Task: estimate the HSE12+SOC result for a sheet of Pb4O2SBr2 [C2/m] (2 layers).
Answer: calculated lowest direct bandgap 2.691 eV and hole effective mass m_h* harmonically averaged over directions 0.947 mₑ

Q: What does LDA give for a germanium atom occupying a copper lattice site in wurtzite-stannite copper zinc silicon selenide (sublattice concentration 1/8) (remark: doubtful: it includes the strain energy of another functional's geometry)?
A: The substitution energy is 2.2 eV.

Q: What does HSE06 give for ordered Zr₀.₅Ti₀.₅O₂ [#109]?
A: The calculated maximum bandgap in the neighbourhood of the Fermi energy is 3.899 eV and the calculated energy of the lowest unoccupied state relative to the highest occupied state is 3.899 eV.
When Zr0.5Ti0.5O2 (alloy, Pbcn) is measured, the band gap is 3.65 eV (diffuse reflectance at room temperature).

Task: estimate the PET-MAD-S 1.6 (machine-learned potential) result for Y substituting for Ba (site 3 of 4) in Ba7In3O2 [P2/m] (1 in 14).
Answer: substitution energy 0.0 eV